| formula | space group | case | method | remark | calculated electronic band gap [eV] | observed |
|---|---|---|---|---|---|---|
| tetragonal KGeI2Br | P4/mmm | - | PBEsol | doubtful: the gap is so narrow that the bands may be crossed or inverted | 0.1 | - |
| cubic ordered Cd0.25Zn0.75S | P-43m | - | GW (G0W0@PBEsol) | - | 2.7 | Cd0.25Zn0.75S (alloy, P63mc): band gap 3.2 eV (film, optical absorption) |
| trigonal K3Sb2Cl9 | P321 | - | r2SCAN | - | 2.7 | - |
| ZrMoSe2Te2 | - | 2D form | HSEsol | - | 0.0 | - |
| tetragonal La2Ni2In | P4/mbm | strained +3% in shear between [110] and [001] | LDA | - | 0.0 | unstrained La2Ni2In (P4/mbm): band gap 0 eV (a metal, no gap) |
| hexagonal lanthanum oxysulfide | P-3m1 | +1.2% uniaxial strain parallel to [0001] | HSE06@PBE | - | 4.4 | - |
| Al3PAs2 | P3m1 | +4.5% shear strain between [11-20] and [0001] | HSE06+D3(BJ) | - | 1.9 | - |
| titania-II | Pbcn | +1% uniaxial strain parallel to [001] | PBE | - | 2.7 | TiO2 (Pbcn): band gap 3.18 eV (powder, nanostructure, valence-loss EELS and UV-VIS diffuse reflectance) |
| GeBi2Se2Te2 | - | sheet | HSE06 | - | 1.0 | - |
| Al3B5N8 | Cm | +1% uniaxial strain along [100] | PBEsol+D3(BJ) | - | 3.2 | - |
| MgO (magnesia) | - | external pressure of 5 GPa | HSE06 | - | 6.8 | MgO (rock salt, Fm-3m) at ambient pressure: band gap 7.83 eV |
| tetragonal ordered In0.5Al0.5N | I-42d | - | PBEsol | - | 1.2 | In0.5Al0.5N (alloy, wurtzite, P63mc): optical gap 2.56 eV (film, sputtered on sapphire, degenerate n-type 10^20-10^21 cm-3, Burstein-Moss shifted) |